1. Cu3Nb2Tc2O12 (Pn-3): r²SCAN+U ρ 6.06 g/cc
2. CaTiN2 (P4/nmm): r2SCAN meta-GGA computed lowest direct bandgap 1.18 eV
3. lithia (Li2O) (P-3): r2SCAN meta-GGA cell volume per atom 7.7 A^3/atom; vs experiment: Li2O (Fm-3m): volume 8.18 Å³/atom (diffraction)
4. Tl2TeO6 (P2_12_12_1): HSE06 hybrid DFT computed lowest direct bandgap 1.21 eV